ordered Ta<sub>0.5</sub>Nb<sub>0.5</sub>C (Pm) by r²SCAN => E<sub>f</sub> -0.23 eV per atom
Cd<sub>5</sub>In<sub>3</sub> (P3m1) by PET-OMAD-S (machine-learned potential) => E<sub>f</sub> 0.03 eV per atom
BiSbSTe<sub>2</sub> (R3m) by PBE+D3(BJ) => E<sub>f</sub> -0.27 eV per atom
Bi3SbS4Br4 (Pm) by PBE+D3(BJ) => E<sub>f</sub> -0.72 eV per atom
VNi<sub>3</sub>Te<sub>8</sub> (C2/m), atomically thin sheet, 1 ML by PET-OMat-S (machine-learned potential) (remark: doubtful: it includes the strain energy of another functional's geometry) => E<sub>f</sub> -0.18 eV per atom
ordered SnS<sub>0.5</sub>Se<sub>1.5</sub> (P2/m) by LAK (remark: doubtful: it includes the strain energy of another functional's geometry) => E<sub>f</sub> -0.35 eV per atom
In<sub>2</sub>GaAs<sub>3</sub> (Imm2) by PBEsol => E<sub>f</sub> -0.23 eV per atom
Ti<sub>3</sub>Nb<sub>2</sub>N<sub>5</sub> (Immm) by PET-OMat-S (machine-learned potential) => E<sub>f</sub> -1.44 eV per atom
FeB-type YPt (Pnma) by PBEsol => E<sub>f</sub> -1.22 eV per atom; vs experiment: formation enthalpy = -1.078 eV/atom (powder, direct synthesis calorimetry at 1473 K)
Mg<sub>3</sub>Zn<sub>2</sub>CdTe<sub>6</sub> (P31m) by r²SCAN => E<sub>f</sub> -0.80 eV per atom
In2Al3As4P (Imm2) by MACE-MPA-0 (machine-learned potential) => E<sub>f</sub> -0.39 eV per atom
PtCu<sub>5</sub> (Cmmm) by MACE-MPA-0 (machine-learned potential) => E<sub>f</sub> -0.09 eV per atom
Mo3Te4Se2, sheet by PBE => E<sub>f</sub> -0.40 eV per atom
RuCoNi (P3m1) by PBEsol => E<sub>f</sub> 0.17 eV per atom
Bi<sub>5</sub>SbTe<sub>9</sub> (Cm) by PBE+D3(BJ) => E<sub>f</sub> -0.21 eV per atom
ordered Sr<sub>0.5</sub>Ca<sub>0.5</sub>Br<sub>1.5</sub>Cl<sub>0.5</sub> (R3m) by MACE-MPA-0 (machine-learned potential) => E<sub>f</sub> -2.28 eV per atom
ZrSiO4 (F-43m) by PW91 => E<sub>f</sub> -2.95 eV per atom; vs experiment: ZrSiO4 (I41/amd): formation enthalpy = -2035 kJ/mol (powder, 298 K, oxide melt solution calorimetry)
Zr6CN5 (C2/m) by r²SCAN => E<sub>f</sub> -1.86 eV per atom
ordered Hf<sub>1.5</sub>Ti<sub>0.5</sub>NbN<sub>3</sub> (C2/m) by PBE => E<sub>f</sub> -1.50 eV per atom
Ti2TaMo3 (Cmmm) by WC (remark: doubtful: it includes the strain energy of another functional's geometry) => E<sub>f</sub> -0.09 eV per atom
SnSiO4 (Cmmm) by r²SCAN => E<sub>f</sub> -2.27 eV per atom
ordered Cd<sub>0.25</sub>Hg<sub>0.5</sub>Zn<sub>0.25</sub>S (Cm) by MACE-MPA-0 (machine-learned potential) => E<sub>f</sub> -0.42 eV per atom
Sb8SeS11 (Pm) by LDA (remark: doubtful: it includes the strain energy of another functional's geometry) => E<sub>f</sub> -0.33 eV per atom
NdMn6SiGe5 (P-6m2) by PBE => E<sub>f</sub> -0.30 eV per atom